DFT results

Calculations on BiSbP6 (P213, #198) with r2SCAN yield a formation energy of 0.09 eV/atom.

Calculations on Li2MgSnSe4 (Aem2, #39) with the study of doping limits (r2SCAN+rVV10, against HSE06's band edges) yield a p-type doping limit above the valence-band top of 0.97 eV, a n-type doping limit below the conduction-band bottom of 0.97 eV and a lower doping limit of 0.97 eV.

Calculations on Na2GeSe3 (Cmc21, #36) with r2SCAN+rVV10 yield a density of 3.48 g/cm³, an energy above competing phases of 45 meV/atom and a cohesive energy of 3.25 eV/atom. When Na2GeSe3 (monoclinic, second modification) is measured, the density is 3.76 g/cm³ (directly measured).

With band alignment (HSE06, as a correction to r2SCAN+rVV10), we obtain for the (131) surface of Li3YIn2S6 (C2/m, #12) (atoms: as cut, against: water) a margin for making hydrogen at pH 7 by HSE06 of 1.42 eV, a margin for making oxygen at pH 7 by HSE06 of 0.22 eV and a limiting margin for splitting neutral water by HSE06 of 0.22 eV.

With r2SCAN, we obtain for H in an interstitial position in Ba8Pd15B (R3m, #160) a change of the cell's net moment with one H atom added of 0.00 μB.

Calculations on Ta9Nb3In5C8 (Pmm2, #25) with PBEsol yield a formation energy of -0.55 eV/atom.

With r2SCAN+U, we obtain for YCuO2 (C2/m, #12) a mean surface energy of the equilibrium shape of 0.77 J/m², a share of the equilibrium shape on its main form of face of 38 %, a flatness of the equilibrium shape of 1.1, an elongation of the equilibrium shape of 1.4, a sphericity of the equilibrium shape of 0.83 and a formation energy of a 5 nm particle of -2.528 eV per atom.

Calculations on Mo9Zn7Al20 (C2/m) with OFR2 yield a formation energy of -0.29 eV/atom.

With HSE06, we obtain for Cu3POSe3 (Cm, #8) a computed least direct gap of 1.51 eV and a computed band gap with spin-orbit coupling of 1.27 eV.

Calculations on SrS2O7 (Pa-3, #205) with r2SCAN yield a formation energy of -1.86 eV/atom.

Calculations on Si (P-3m1) with r2SCAN yield a volume of 21.5 Å³/atom. When it is measured, the volume is 23.58 Å³/atom (diffraction).

Calculations on Sr4PdSe3 (Pm-3m, #221) with r2SCAN+rVV10 yield a volume of 30.2 Å³/atom.

Calculations on CoAl6Ge2 (P-62m, #189) with r2SCAN yield a density of 4.29 g/cm³, an energy above competing phases of 65 meV/atom, a cohesive energy of 3.89 eV/atom and a states at Fermi level of 0.17 per eV per atom.

With r2SCAN+rVV10, we obtain for EuIn16HfAs6Se36 (P1) (remark: the magnetic order is undecided) a largest atomic moment of 6.70 μB, a magnetisation of 0.05 T and a lead of parallel spins over the best other order of 0.0 meV per magnetic atom.

Calculations on ordered MoGe1.5Si0.5 (P4mm, #99) with r2SCAN yield a volume of 14.6 Å³/atom.

Calculations on Sr4Cu(PO4)3 (I-42d, #122) with r2SCAN yield a bulk modulus of 73 GPa.